[PBE+D3(BJ)] SbF₄I in P4/nmm: volume = 19.7 Å³ per atom
[PBEsol] MoBiCrSb₃ in Pm: volume = 23.1 Å³ per atom
[r2SCAN] Al₆PAs₂Sb₃ in P3m1: volume = 25.7 Å³ per atom
[GFN1-xTB (tight binding)] AlB₃N₄ in Imm2, at 2 GPa: volume = 10.3 Å³ per atom
[PBEsol] LiInTe2 in P3m1, +1.5% biaxial strain in the (0001) plane: volume = 32.6 Å³ per atom
[MACE-MPA-0 (machine-learned potential)] C15 ScIr2 in Fd-3m, +0.8% biaxial strain in the (110) plane: volume = 16.9 Å³ per atom; vs experiment: unstrained ScIr2 (Fd-3m): volume 16.53 Å³/atom (diffraction)
[PBE+D3(BJ)] MoTaS₃Se in P-3m1: volume = 18.6 Å³ per atom
[Tersoff (force field)] SiGe in P-3m1, +0.8% biaxial strain in the (11-20) plane: volume = 21.5 Å³ per atom
[PET-OMat-S (machine-learned potential)] thortveitite-type In₂Ge₂O₇, +1.6% uniaxial strain along [100]: volume = 13.6 Å³ per atom; vs experiment: unstrained In2Ge2O7 (C2/m): volume 12.73 Å³/atom (300 K, diffraction)
[GFN1-xTB (tight binding)] GaIn₃PAs₃ in R3m: volume = 26.2 Å³ per atom
[r2SCAN] Pb₂SbTaO₆ in P4/mmm: volume = 14.3 Å³ per atom
[PBEsol] NbTaP₂ in Imm2, +0.5% biaxial strain in the (001) plane: volume = 15.6 Å³ per atom
[PBE] MoW₃GeSi₇ in Amm2, +1.5% biaxial strain in the (010) plane: volume = 14.2 Å³ per atom
[PBEsol] MgCaLi₄Si₂ in R3m, -1% biaxial strain in the (0001) plane: volume = 18.2 Å³ per atom
[PBE] CdMgTe2 in P3m1: volume = 35.4 Å³ per atom
[r2SCAN] YGa5N6 in P-3m1: volume = 10.3 Å³ per atom